Simulation summary

| Crystal | Symmetry | System | expt. | Functional | Remark | Result |
|---|---|---|---|---|---|---|
| Sn$_2$VS$_6$ | C2/m, monoclinic | - | - | PBE+D3(BJ) | - | a 18.89 Å; b-axis lattice constant 3.526 Å; lattice constant c 5.545 Å; mass per unit volume 4.323 g/cc; mean nearest-neighbour distance 2.467 Å; β angle of the conventional unit cell 90.04 deg |
| CoFe$_2$Mn | P4mm, tetragonal | (110)-oriented surface, 5.9 Å film | - | MEAM (force field) | - | E$_{surf}$ 2.0 J m⁻² |
| WNbS$_4$ | P1, triclinic | - | - | r2SCAN+rVV10 | doubtful | density of states N(E) averaged over approximately E$_F$ ± 0.4 eV 0.398 states/eV per atom |
| CuAl | P4/mmm, tetragonal | - | CuAl (C2/m): volume 14.03 Å³/atom (diffraction) | PBE | - | volume per atom 14 Å³ per atom |
| Ir$_2$P | Fm$\bar{3}$m, cubic | substitutional As on the P site ($\mathrm{As_{P}}$), 1 in 8 | - | PBE | - | ΔE$_{sub}$ 1.4 eV |
| Mo$_2$WNbS$_8$ | P3m1, trigonal | neutral S vacancy defect ($\mathrm{Vac_{S}}$) (site 6 of 8), 36-atom cell | - | LDA | - | density of states N(E) averaged over approximately E$_F$ ± 0.4 eV 0.259 states/eV per atom |
| MoW$_3$Te$_8$ | P$\bar{6}$m2, hexagonal | - | - | HSE06@PBE | - | computed largest energy gap near the Fermi level 1.128 eV; computed occupied-unoccupied gap 1.128 eV |
| MnCoNi2 | Pmmm | (110) surface, 4.1 Å film | - | PBEsol | not the ground state; doubtful | E$_{surf}$ 2.1 J m⁻² |